Ca12Be17O29 (F-43m): theory against experiment

Volume. Measurements give 11.89 Å³/atom (diffraction). Calculations give 11.75 Å³/atom with r²SCAN.